## YZn2Ga (Amm2)
PET-OMat-S (machine-learned potential) results
formation enthalpy: -0.45 eV atom⁻¹

## cubic Zn6HfO8 (Fm-3m)
PBEsol results
lowest zone-center optical phonon frequency (negative if imaginary): 44.84 cm-1
signed birefringence (n_ε − n_ω): 0.000

## monoclinic CdHg2S3 (Cc)
PBEsol results
mean atomic volume: 25.1 Å^3/atom

## Rb4Au4Se3S (Imm2)
HSE06 results
remark: doubtful: it includes the strain energy of another functional's geometry
mixing energy relative to RbAuS and RbAuSe in the Cmcm structure: 1.272 meV/atom

## CaPtGeSi2 (I4mm)
RPA@r²SCAN results
formation enthalpy: -0.53 eV atom⁻¹

## orthorhombic MnRh (Pmma)
SevenNet-l3i5 (machine-learned potential) results
remark: not the ground state
formation enthalpy: -0.15 eV atom⁻¹

## orthorhombic InGa2P3 (C222)
PBEsol results
calculated min. direct gap: 1.121 eV

## MoFe4 (Fmmm)
PBEsol+DMFT results
highest long-lived on-site d-electron moment in the paramagnetic (PM) phase: 1.973 μ_B
largest instantaneous d-shell magnetic moment: 2.458 μ_B

## half-Heusler ZrIrAs (F-43m)
PET-OMAD-S (machine-learned potential) results
formation enthalpy: -0.88 eV atom⁻¹

## orthorhombic ScCoC2 (Amm2)
r2SCAN results
formation enthalpy: -0.43 eV atom⁻¹

## trigonal WHfS3Se (P3m1)
rVV10 results
single-crystal elastic constant C33: 51.36 GPa
single-crystal elastic constant C44: 14.97 GPa
Poisson's ratio (Voigt–Reuss–Hill average): 0.217

## orthorhombic Cd2OSe (Pnma)
HSE06 results
formation enthalpy: -0.80 eV atom⁻¹

## rhombohedral Ta2CoAl3 (R-3m), 2.5 GPa
PBEsol results
ρ_ph(300 K) in the ab plane: 37.60 μΩ·cm
c-axis ρ_e-ph at 300 K: 30.60 μΩ·cm
electron-phonon coupling constant λ: 0.369
electron MFP at 300 K: 3.960 nm

## orthorhombic Al2B3N5 (Imm2), 6 GPa
PBEsol results
remark: without LO-TO splitting
highest optical phonon frequency at Γ: 1057 cm-1

## tetragonal DyMn2Si2 (I4/mmm)
HSE06 results
calculated E_gap: 0.00 eV

## InN (F-43m), at 5 GPa
PBEsol results
mean atomic volume: 14.9 Å^3/atom
measured: InN (P63mc) at ambient pressure: volume 15.39 Å³/atom (diffraction)

## tetragonal MnSi2 (I4/mcm)
r²SCAN+rVV10 results
mean atomic volume: 12.2 Å^3/atom

## ReB2-type RuB2
HSEsol results
mean atomic volume: 8.6 Å^3/atom
measured: RuB2 (Pmmn): volume 8.97 Å³/atom (diffraction)

## 3R-AgAlO2, 12 GPa
LDA results
mean atomic volume: 10.1 Å^3/atom
measured: AgAlO2 (P63/mmc) at ambient pressure: volume 11.09 Å³/atom (diffraction)

## hexagonal ScZrSnN (P6_3mc)
MACE-MPA-0 (machine-learned potential) results
G_Hill: 76.14 GPa
E_Hill: 192.3 GPa
single-crystal elastic constant C11: 237.5 GPa
single-crystal elastic constant C12: 94.55 GPa
single-crystal elastic constant C13: 81.66 GPa
single-crystal elastic constant C33: 225.8 GPa

## trigonal Cd2MgS2Te (P3m1)
r2SCAN results
mean atomic volume: 27.6 Å^3/atom

## tetragonal Ti2PdAl8 (P4/mmm)
EAM (force field) results
remark: doubtful: it relaxed to a cell whose proportions differ from the given one's by over 8%
lowest zone-center optical phonon frequency (negative if imaginary): 75.48 cm-1

## Y6Sb3Te2Se (C2/m)
r2SCAN results
mean atomic volume: 28.7 Å^3/atom

## trigonal Mg2CdZn3O6 (P3m1), -1.6% isotropic strain within the (10-10) plane
MACE-MPA-0 (machine-learned potential) results
E_strain: 4.744 meV/atom
average in-plane stress (tensile positive): -4.609 GPa

## tetragonal CdHg2Zn2Se5 (I-4m2), +1% isotropic strain within the (001) plane
r2SCAN results
lattice parameter a: 4.236 Å
c-axis lattice parameter: 29.75 Å
density ρ: 6.468 g/cm3
average distance from each atom to its closest neighbor: 2.569 Å
minimum first-shell coordination distance d_min of Hg: 2.665 Å
first-shell Hg bond distance (max.): 2.667 Å

## trigonal RbCdBiI6 (P312), 3 GPa
DD-PBE0 results
calculated min. direct gap: 3.884 eV

## Heusler Co2MnGa (Fm-3m)
WC results
density of states within about 0.2 eV of the Fermi energy: 0.579 states/eV per atom
mean carrier speed at the Fermi energy: 1.894 10⁵ m/s
spin polarization around the Fermi energy: 73.43 %
largest single-site spin moment (m_max): 2.636 μ_B
measured: ordered moment 3 μB (L21, for Mn)

## tetragonal ScAuAg (I4mm), [110] axis strained uniaxially by -1%
r2SCAN results
remark: without LO-TO splitting
highest optical phonon frequency at Γ: 218 cm-1

## monoclinic ordered Al0.25Ga0.75Se (C2)
EV93 results
calculated min. direct gap: 1.459 eV

## tetragonal Hf2N (I4_1/amd), lattice parameters set to Ti2N values
MS2 results
density of states within about 0.2 eV of the Fermi energy: 0.385 states/eV per atom

## tetragonal CaMgAu2 (P4/mmm)
r2SCAN results
formation enthalpy: -0.70 eV atom⁻¹

## In4SnSb (P4mm)
r2SCAN results
density of states within about 0.2 eV of the Fermi energy: 0.453 states/eV per atom
direction-averaged Drude plasma frequency: 6.423 eV
ħω_p,ab: 6.921 eV
free-carrier plasma energy in the c direction: 5.289 eV
direction-averaged ρλ: 11.97 10⁻¹⁶ Ω m²
ab-plane ρ × λ: 10.66 10⁻¹⁶ Ω m²